{"formula": "InGa2P2Sb", "sg": "Imm2", "case": "-2.25% [010] uniaxial strain", "xc": "HSE", "calculated bandgap [eV]": 0.91}
{"formula": "PbGe9", "sg": "I-4m2", "xc": "GGA-PBEsol", "frequency of the lowest Γ-point optical mode (negative values denote imaginary frequencies) [cm^-1]": 31.97}
{"formula": "Pt2CuZn", "sg": "Cmmm", "xc": "r²SCAN", "λ_ep": 0.162, "electronic mean free path at T = 300 K [nm]": 25.17}
{"formula": "ZrNiSi", "sg": "Imma", "xc": "BEEF-vdW", "formation energy [eV per atom]": -0.72}
{"formula": "GaAlSb2", "sg": "R3m", "xc": "GGA-PBEsol", "calculated lowest direct band-gap energy E_dir [eV]": 0.304}
{"formula": "Zn6Te5S", "sg": "Cm", "case": "(001) in-plane biaxial strain of -1%", "xc": "rVV10", "strain energy per atom [meV per atom]": 1.637, "average of the two in-plane principal stresses (tension taken as positive) [GPa]": -0.959}
{"formula": "C16 Zr2Ni", "sg": "I4/mcm", "experimental value": "a = 6.487, c = 5.266 Å (diffraction), density = 7.234 g/cm³ (single crystal, 293 K)", "xc": "r²SCAN", "length of lattice vector a [Å]": 6.469, "c [Å]": 5.248, "crystallographic density D_x [g/cm^3]": 7.293, "mean nearest-neighbour (NN) spacing [Å]": 2.709, "mean nearest-neighbour (NN) distance of nickel for a coordination number of 10 [Å]": 2.726}
{"formula": "SrCdSi", "sg": "I-4m2", "case": "lattice fixed to that of SrAgSi", "xc": "TM", "average DOS within approximately ±0.2 eV of the Fermi level [states/eV per atom]": 0.510}
{"formula": "Zr3PtPd2Al3", "sg": "P-62m", "xc": "LAK", "average DOS within approximately ±0.2 eV of the Fermi level [states/eV per atom]": 0.624}
{"formula": "AgBTeSe", "sg": "I2_12_12_1", "xc": "SevenNet-l3i5 (machine-learned potential)", "highest zone-center phonon frequency of the computed cell [cm^-1]": 534.5}
{"formula": "CsZn4BiAs2", "sg": "P4/mmm", "xc": "GGA-PBEsol", "average DOS within approximately ±0.2 eV of the Fermi level [states/eV per atom]": 0.157}
{"formula": "Ga2SeS2", "sg": "Cm", "xc": "GGA-PBEsol", "atomic volume [Å3/atom]": 24.5}
{"formula": "NbNi4", "sg": "I4/m", "xc": "GGA-PBEsol", "formation energy [eV per atom]": -0.23}
{"formula": "wurtzite BP", "sg": "P6_3mc", "case": "+1.6% [11-20] uniaxial strain", "experimental value": "unstrained BP (F-43m): band gap = 2.0 eV (300 K)", "xc": "CAM-B3LYP", "calculated bandgap [eV]": 4.70}
{"formula": "Ta4CoSi", "sg": "I422", "case": "-0.8% uniaxial strain along [110]", "xc": "SG4", "average DOS within approximately ±0.2 eV of the Fermi level [states/eV per atom]": 0.882, "strain energy per atom [meV per atom]": 0.955, "uniaxial stress (+ tensile, − compressive) [GPa]": -2.531}
{"formula": "In5PAsSb3", "sg": "Imm2", "xc": "GGA-PBEsol", "atomic volume [Å3/atom]": 31.3}
{"formula": "LiCaBi", "sg": "P6_3mc", "xc": "r²SCAN", "κ_l,avg (300 K) [W/(m K)]": 6.341, "300 K lattice thermal conductivity (LTC) transverse to the c axis [W/(m K)]": 7.056, "c-axis lattice thermal conductivity at 300 K [W/(m K)]": 4.912, "isotopically pure lattice thermal conductivity κ_pure at 300 K, averaged over x, y and z [W/(m K)]": 6.389}
{"formula": "Sc3C2", "sg": "R-3m", "xc": "HISS", "average DOS within approximately ±0.2 eV of the Fermi level [states/eV per atom]": 0.187}
{"formula": "MgHgO2", "sg": "R-3m", "xc": "HSE", "calculated bandgap [eV]": 3.25}
{"formula": "RbK3Na2Sb2", "sg": "P3m1", "xc": "GGA-PBEsol", "remark": "without LO-TO splitting", "ω_max(Γ) [cm^-1]": 151}
{"formula": "Rb2PdH2", "sg": "I4/mmm", "xc": "GGA-PBEsol", "remark": "without LO-TO splitting", "ω_max(Γ) [cm^-1]": 1685}
{"formula": "monoclinic Gd2O3", "xc": "r²SCAN", "frequency of the lowest Γ-point optical mode (negative values denote imaginary frequencies) [cm^-1]": 67.56}
{"formula": "MgZrCuAg", "sg": "F-43m", "xc": "HSE", "remark": "doubtful: it includes the strain energy of another functional's geometry", "formation energy [eV per atom]": -0.12}
{"formula": "TaW5", "sg": "Cmmm", "case": "at 1.5 GPa", "xc": "GGA-PBEsol", "remark": "without LO-TO splitting", "ω_max(Γ) [cm^-1]": 221}